compound; space group; case; functional; remark; result; measured
Al3Ga5N8; P3m1, no. 156; -; GGA-PBEsol; -; computed smallest direct gap 2.540 eV; -
GeO2; I4_1/amd, no. 141; -; r²SCAN; -; volume 10 Å³/atom; GeO2 (P42/mnm): volume = 9.20 Å³/atom (diffraction)
LuCsS2O8; C2/m, no. 12; +1.5% equibiaxial strain in (100), other strain components zero; r²SCAN; -; mean electron effective mass 0.54 m_e; -
cubic perovskite MgCsF3; -; -; PBE+U; -; bulk modulus 63 GPa; -
Mo2TiWTe8; Pmm2, no. 25; -0.75% uniaxial deformation along [100]; rev-vdW-DF2; -; "density of states within about 0.4 eV of the Fermi level 0.451 states/eV per atom; energy relative to the unstrained cell 0.508 meV/atom; uniaxial stress, positive in tension -0.687 GPa"; -
AlYN2; Pmmn, no. 59; -; MACE-MPA-0 (machine-learned potential); -; formation energy -1.3 eV/atom; -
Ba2OTe; R-3m, no. 166; -; SevenNet-0 (machine-learned potential); -; lowest optical phonon at the zone centre (negative if imaginary) -73.54 cm⁻¹; -
anatase HfO2; -; -; vdW-DF; -; computed band gap 4.4 eV; HfO2 (phase not stated): band gap = 5.68 eV (approximate value)
CrSi2; P6_422, no. 181; at 4.5 GPa; TPSS; without LO-TO splitting; highest zone-center phonon frequency 503 cm-1; CrSi2 (P6422) at ambient pressure: highest zone-centre phonon = 456 cm⁻¹ (single crystal, 295 K, circularly polarised Raman)
AlIn2N2As; Pm, no. 6; (010) in-plane biaxial strain of -1.6%; GGA-PBEsol; -; "lattice constant a 6.254 Å; lattice constant b 3.591 Å; lattice constant c 8.886 Å; density 5.995 g/cm³; mean distance to the nearest neighbour 2.115 Å; shortest distance from N to its first shell of neighbours 1.881 Å"; -
TaSnTe4; P2/m; -; r2SCAN+D3(BJ); -; density of states at the Fermi level 0.417 states/eV per atom; -
H2YGaO4; Pm, no. 6; (001) in-plane biaxial strain of -2%; GGA-PBE; -; mean electron effective mass 0.40 m_e; -
Pt5NiGeSi5; Pm, no. 6; -; r²SCAN; -; density of states within about 0.4 eV of the Fermi level 0.202 states/eV per atom; -
GeSe; -; two-dimensional (2D) nanosheet, isotropic in-plane strain of +1.5%; MS2; -; computed band gap 1.1 eV; -
C11b Cr2Al; I4/mmm; +1% uniaxial strain along [110]; GGA-PBE; -; volume 13 Å³/atom; -
zincblende AlP; -; -; HSE; -; computed smallest direct gap 4.168 eV; smallest direct gap = 3.6 eV (298 K, at zone centre)
MoNbSe2Te2; P-6m2, no. 187; at 4.5 GPa; GGA-PBE; doubtful: the average over energy may be far from the value at the Fermi level itself, and can even change the other way; density of states within about 0.2 eV of the Fermi level 0.786 states/eV per atom; -
AlB2N3; Cmcm, no. 63; -; rev-vdW-DF2; -; computed band gap 2.6 eV; -
KLaHfO4; P4/nmm; -; GGA-PBEsol; doubtful; hole mass (harmonic mean over directions) 6.197 m_e; -
zincblende SiGe; -; (001) in-plane biaxial strain of +0.75%; GFN1-xTB (tight binding); -; volume 23 Å³/atom; -
ZnTi3; Pmm2, no. 25; (001) in-plane biaxial strain of +1.5%; GGA-PBE; -; volume 17 Å³/atom; -
rocksalt CdS; Fm-3m, no. 225; -; PBE+D3(BJ); -; "density 6.048 g/cm³; mean distance to the nearest neighbour 2.707 Å; lattice constant a 5.414 Å; shortest distance from Cd to another atom 2.707 Å"; "a = 5.464 Å (powder); CdS (greenockite, P63mc): density = 4.9 g/cm³ (298 K)"
MnCrS2; P4/mmm, no. 123; -; GGA-PBE; -; "density 4.353 g/cm³; mean distance to the nearest neighbour 2.531 Å; lattice constant a 3.580 Å; lattice constant c 5.092 Å; mean distance from the S site to its 6 nearest neighbours 2.536 Å"; -
Fe3CoB4; Pm; -3.6% uniaxial strain along [010], other dimensions held; GGA-PBEsol; -; "density of states within about 0.2 eV of the Fermi level 0.655 states/eV per atom; spin polarisation near the Fermi level -71.29 %; largest spin moment on one atom 1.182 μB; uniaxial stress, positive in tension -19.01 GPa"; -